Simulation summary

[PBE] BaBeS₄ (space group P2₁/c): E_f = -0.7 eV per atom
[PET-OMat-S (machine-learned potential)] Cd₃Mg₂Se₄Te (space group Cm): Voigt–Reuss–Hill shear modulus = 15.11 GPa, Hill-averaged Young's modulus = 40.49 GPa, isotropic Poisson ratio (VRH) = 0.340, longitudinal sound velocity v_l (polycrystalline) = 3.684 km/s, S-wave velocity of the polycrystalline material = 1.813 km/s, Debye temperature from elastic wave velocities = 195.1 K
[PBEsol] Cs₂CuSbF₆ (space group P4/mmm), at 5 GPa: a = 4.360 Å, length of lattice vector c = 8.756 Å, density = 5.638 g/cc, mean nearest-neighbour (NN) spacing = 2.310 Å, shortest Cu–neighbor distance in the first coordination shell = 2.180 Å, longest Cu bond length in the first coordination shell = 2.180 Å
[PET-MAD-S 1.6 (machine-learned potential)] VSiC₂ (space group P3m1): lowest optical phonon frequency at Γ (imaginary shown as negative) = 138.9 cm⁻¹
[PBE] ordered Sn₀.₂Ge₀.₇Si₀.₁ (space group R3m): lowest optical phonon frequency at Γ (imaginary shown as negative) = 35.66 cm⁻¹
[r²SCAN] wurtzite AlSb (space group P6₃mc), uniaxial strain ε = -1.5% along [0001]: calculated electronic band gap = 1.3 eV; vs experiment: unstrained AlSb (F-43m): band gap = 1.68 eV (27 K)
[r²SCAN] LiZnFeF6 (space group P-31c): magnetic moment per atom = 0.0 Bohr magnetons per atom
[PBEsol] CoPt₂Ni₃Si₆ (space group P4mm), (001) in-plane biaxial strain of +0.5%: a = 3.244 Å, length of lattice vector c = 14.23 Å, density = 8.798 g/cc, mean nearest-neighbour (NN) spacing = 2.325 Å, shortest Si–neighbor distance in the first coordination shell = 2.232 Å, longest Si bond length in the first coordination shell = 2.822 Å